{"formula": "rhombohedral CdZnSeTe", "sg": "R3m, No. 160", "case": "+0.8% biaxial strain in the (0001) plane", "xc": "PET-MAD-S 1.6 (machine-learned potential)", "remark": "without LO-TO splitting", "ω_max(Γ) [1/cm]": 201}
{"formula": "rhombohedral Sn2ZrTiO6", "sg": "R3m, No. 160", "xc": "SCAN", "remark": "doubtful: it includes the strain energy of another functional's geometry", "relative total energy (Amm2 phase taken as zero) [meV/atom]": -26.90}
{"formula": "tetragonal FeMn3Zn4", "sg": "P4/mmm, No. 123", "xc": "PET-OMat-S (machine-learned potential)", "remark": "without LO-TO splitting", "ω_max(Γ) [1/cm]": 255}
{"formula": "FeCo2Ni3", "sg": "P4mm", "xc": "GGA-PBEsol", "ΔHf [eV per atom]": 0.0}
{"formula": "orthorhombic TiSiO4", "sg": "Cmmm, No. 65", "case": "+0.75% biaxial strain in the (001) plane", "xc": "HSEsol", "calculated band gap [eV]": 2.6}
{"formula": "HfV3O8", "sg": "Pm", "xc": "PET-OMat-S (machine-learned potential)", "polycrystalline shear modulus in the Voigt-Reuss-Hill approximation [GPa]": 22.66, "isotropic Young's modulus in the Voigt–Reuss–Hill (VRH) scheme [GPa]": 59.35, "Poisson's ratio (Voigt–Reuss–Hill average)": 0.309, "speed of sound (longitudinal, polycrystalline) [km/s]": 4.765, "transverse wave speed cT in a polycrystalline solid [km/s]": 2.503, "Debye temperature from elastic constants [K]": 320.5}
{"formula": "hexagonal Ti3Co3Ge2Si", "sg": "P-6, No. 174", "case": "+3.6% uniaxial strain along [1-100], other dimensions held", "xc": "MACE-MPA-0 (machine-learned potential)", "E_strained − E_unstrained [meV/atom]": 12.18, "tension-positive uniaxial stress [GPa]": 7.533}
{"formula": "PtMoSe4", "sg": "P2/m", "case": "at 1 GPa", "xc": "GGA-PBEsol", "electronic DOS in a window of about ±0.2 eV centered on the Fermi energy [states/eV per atom]": 0.614}
{"formula": "orthorhombic Mg2HfPbO6", "sg": "Amm2, No. 38", "xc": "GW (G0W0@PBE)", "calculated band gap [eV]": 1.9}
{"formula": "trigonal MgIn2H8", "sg": "P-3m1, No. 164", "xc": "rev-vdW-DF2", "remark": "without LO-TO splitting", "ω_max(Γ) [1/cm]": 1872}
{"formula": "trigonal KMgYH6", "sg": "P3m1, No. 156", "xc": "r²SCAN", "electron band mass [mₑ]": 0.62}
{"formula": "trigonal AlNO4", "sg": "P3121, No. 152", "xc": "PBE0@PBE", "calculated lowest direct bandgap [eV]": 8.780}
{"formula": "BaPbZr2O6", "sg": "Pm", "xc": "GGA-PBE", "hole eff. mass (directional harmonic avg.) [mₑ]": 0.699}
{"formula": "tetragonal Cd3STe2", "sg": "I-4m2, No. 119", "case": "+2% biaxial strain in the (100) plane", "xc": "HSE06", "calculated lowest direct bandgap [eV]": 1.156}
{"formula": "hexagonal La2O3", "sg": "P-3m1", "xc": "PBE+D3", "calculated band gap [eV]": 3.9, "experiment": "band gap 5.5 eV (optical edge)"}
{"formula": "trigonal Al2PAs", "sg": "P3m1, No. 156", "xc": "r2SCAN+D4", "remark": "without LO-TO splitting", "ω_max(Γ) [1/cm]": 450}
{"formula": "tetragonal TaRu2Al", "sg": "P4/mmm, No. 123", "case": "+5.4% shear strain between [100] and [001]", "xc": "GGA-PBE", "electronic DOS in a window of about ±0.2 eV centered on the Fermi energy [states/eV per atom]": 0.251, "average electron speed at the Fermi level [10⁵ m/s]": 4.339, "E_strained − E_unstrained [meV/atom]": 14.62, "shear stress τ [GPa]": 5.809}
{"formula": "trigonal Zr2SiN3", "sg": "P-3m1, No. 164", "xc": "MACE-MPA-0 (machine-learned potential)", "bulk modulus [GPa]": 243}
{"formula": "monoclinic MgSnO2", "sg": "Pm, No. 6", "xc": "HSE06", "calculated band gap [eV]": 2.8}
{"formula": "cubic TiGe", "sg": "F-43m, No. 216", "xc": "HSEsol", "calculated band gap [eV]": 0.7}
{"formula": "hexagonal diamond Sn", "sg": "P63/mmc", "xc": "GGA-PBE", "C33 [GPa]": 78.40, "C44 [GPa]": 17.39}
{"formula": "Sn3ZnO4", "sg": "Cmmm", "xc": "GGA-PBEsol", "atomic volume [A^3/atom]": 14}
{"formula": "rock-salt SnSb", "sg": "Fm-3m, No. 225", "case": "+2% uniaxial strain along [111]", "xc": "GGA-PBE", "remark": "doubtful", "average Poisson strain [%]": -0.790}
{"formula": "tetragonal PbSrTi2O6", "sg": "P4mm, No. 99", "xc": "GGA-PBEsol", "remark": "without LO-TO splitting", "ω_max(Γ) [1/cm]": 762}
{"formula": "Hf2PtS5Se", "case": "nanosheet, -1% uniaxial strain in its plane, at right angles to a shortest lattice vector", "xc": "HSE06@PBE", "remark": "doubtful: the result may have an error that comes from the set-up or the analysis", "valence band maximum below the vacuum level [eV]": 6.5}
{"formula": "Mn6SnGe", "sg": "P4/mmm", "case": "+1.5% uniaxial strain along [100]", "xc": "SevenNet-l3i5 (machine-learned potential)", "remark": "not the ground state", "atomic volume [A^3/atom]": 14}
{"formula": "monoclinic WMoTe4", "sg": "P21/m, No. 11", "case": "+1.6% biaxial strain in the (001) plane", "xc": "GGA-PBEsol", "calculated band gap [eV]": 0.0}
{"formula": "cubic SrTiO3", "xc": "GGA-PBE", "atomic volume [A^3/atom]": 12, "experiment": "volume 11.91 Å³/atom (diffraction)"}
{"formula": "trigonal S", "sg": "P3121, No. 152", "case": "+2.25% biaxial strain in the (0001) plane", "xc": "r2SCAN+D4", "atomic volume [A^3/atom]": 26, "experiment": "unstrained S (Fddd): volume 25.32 Å³/atom (diffraction)"}
{"formula": "rhombohedral Zn2SeTe", "sg": "R3m, No. 160", "xc": "GGA-PBEsol", "C33 [GPa]": 104.5, "C44 [GPa]": 22.69, "Poisson's ratio (Voigt–Reuss–Hill average)": 0.302, "speed of sound (longitudinal, polycrystalline) [km/s]": 4.042, "transverse wave speed cT in a polycrystalline solid [km/s]": 2.153, "Debye temperature from elastic constants [K]": 244.5}
{"formula": "CaF2-type PtIn2", "xc": "GGA-PBEsol", "electronic DOS in a window of about ±0.2 eV centered on the Fermi energy [states/eV per atom]": 0.375, "average electron speed at the Fermi level [10⁵ m/s]": 11.50}
{"formula": "trigonal NaLiS2", "sg": "P3m1, No. 156", "case": "P3m1 order with 75% unlike pairs", "xc": "GGA-PBE", "calculated density [g cm⁻³]": 1.968, "average distance from each atom to its closest neighbor [Å]": 2.460, "cell length a [Å]": 4.227, "cell parameter along the c axis [Å]": 20.52}